PdAu₂In [P4/mmm] / PET-OMAD-S (machine-learned potential) / B0 146 GPa
GeTl2Se2O8 [R-3m] / r²SCAN / calculated direct gap Eg,dir 3.708 eV
Zn₂Cu [P4/nmm] / MGGAC / DOS near EF (about ±0.2 eV) 0.208 states/eV per atom
Sc₅AgS₈ [F4̄3m] / GGA-PBEsol / harmonic average of the effective mass of holes over crystal directions 0.811 m_0 / GH 20.71 GPa / Young's modulus (Voigt–Reuss–Hill average) 57.10 GPa / elastic tensor component C11 96.95 GPa / elastic tensor component C12 69.18 GPa
monoclinic copper germanium sulfide, (010) biaxial strain, ε = +0.5% / rVV10+U / calculated direct gap Eg,dir 0.631 eV [observed: unstrained Cu2GeS3 (Cc): band gap = 1.59 eV (exciton photoluminescence)]
ordered SnS₀.₂₅Se₀.₂₅Te₀.₅ [Pm] / rVV10 / ΔHf -0.39 eV/atom
Nb₂CrMn [Fm3̄m] / HSE (remark: without LO-TO splitting) / highest Γ-point phonon frequency 279 cm^-1
YPd₆Al [P4/mmm] / AM05 / ΔHf -0.73 eV/atom
KMgCuS₂ [P2/c], at 3 GPa / r²SCAN / first-shell Mg bond distance (max.) 2.441 Å / relative volume variation -10.39 %
Au₃Pd₂ [I4/mmm] / PET-OMAD-S (machine-learned potential) / elastic tensor component C44 65.77 GPa / Poisson's ratio from the Hill-averaged bulk and shear moduli 0.402 / polycrystalline longitudinal sound velocity 3.656 km/s / S-wave velocity of the polycrystalline material 1.482 km/s / Debye temperature (elastic) 198.6 K
ordered In₀.₅Al₀.₅P₀.₂₅As₀.₇₅ [R3m] / HSE / lowest optical phonon frequency at Γ (imaginary shown as negative) 46.39 cm^-1
KAuCl₂ [C2/m] / GGA-PBEsol / static k value 3.8
Ga₄NP₂As [Pmm2] / optB88-vdW (remark: doubtful: it includes the strain energy of another functional's geometry) / ΔHf -0.32 eV/atom
MgCu₂SiS₃Se [Cm] / MS0 / ΔHf -0.69 eV/atom
LuRu2 [Fd-3m] / GGA-PBEsol / DOS near EF (about ±0.2 eV) 1.126 states/eV per atom / orientationally averaged unscreened plasma frequency 3.960 eV / ρ0λ averaged over transport directions 11.69 10⁻¹⁶ Ω m²
ordered In₀.₈Ga₀.₂P₀.₆Sb₀.₄ [R3m], (112̄0) biaxial strain, ε = +1.6% / BLYP+D3 / E_strained − E_unstrained 4.208 meV/atom / mean in-plane stress σ∥ (positive = tensile) 1.365 GPa
ZrMo₂AlN₄ [P3m1] / r2SCAN+SOC / cell volume per atom 12.4 Å³/atom
RuIrNiAl₃ [P3m1] / SCAN / DOS near EF (about ±0.2 eV) 0.419 states/eV per atom
Sc₂CF₂ [R3̄m], (0001) biaxial strain, ε = +2.25% / r2SCAN+D3(BJ) (remark: without LO-TO splitting) / highest Γ-point phonon frequency 656 cm^-1
Mg₄AlSn [P4/mmm] / LDA / calculated band-gap energy 0.00 eV
ordered MgSe₀.₄Te₀.₆ [I4̄m2], uniaxial [001] strain of -0.8% / GGA-PBEsol / E_strained − E_unstrained 0.102 meV/atom / uniaxial stress σ (positive in tension) -0.133 GPa
YGeS [P4/nmm] / PET-MAD-S 1.6 (machine-learned potential) / lowest optical phonon frequency at Γ (imaginary shown as negative) 70.12 cm^-1
CaMgPt₂O₆ [R3] / MACE-MPA-0+D3(BJ) (machine-learned potential) / cell volume per atom 11.5 Å³/atom
AlB₃N₃P [R3m] / RPA@r2SCAN / ΔHf -0.69 eV/atom
MgLa₂SiO₆ [R3̄] / BEEF-vdW / harmonic average of the effective mass of holes over crystal directions 1.824 m_0
CaMgGa₃ [I4̄m2] / LDA (remark: doubtful: it includes the strain energy of another functional's geometry) / ΔHf -0.42 eV/atom
ordered TaMo₀.₅W₁.₅ [Cmmm] / GGA-PBEsol (remark: without LO-TO splitting) / highest Γ-point phonon frequency 242 cm^-1
BeIn2SnAs2P2 [C2], at 1 GPa / r²SCAN (remark: without LO-TO splitting) / highest Γ-point phonon frequency 534 cm^-1
SrCuSeF [P4/nmm] / WC / cell volume per atom 17.9 Å³/atom [observed: volume = 18.25 Å³/atom (diffraction)]
AlSiCN [P3m1], -1.6% uniaxial strain along [11-20] / PBEsol on HSE06 bands+SOC / spherically averaged electron mobility μn (300 K) 511.1 cm² V⁻¹ s⁻¹ / μn (∥ stress, 300 K) 462.2 cm² V⁻¹ s⁻¹ / average electron mobility perpendicular to the stress at room temperature 535.6 cm² V⁻¹ s⁻¹ / one-third of the trace of the hole mobility tensor at room temperature 144.1 cm² V⁻¹ s⁻¹ / longitudinal hole mobility μh (along the stress, T = 300 K) 319.3 cm² V⁻¹ s⁻¹
Ba₄MgSe₅ [R3̄m] / GGA-PBEsol (remark: without LO-TO splitting) / highest Γ-point phonon frequency 234 cm^-1
HfTi₄VN₆ [P4/mmm] / GGA-PBEsol (remark: without LO-TO splitting) / highest Γ-point phonon frequency 656 cm^-1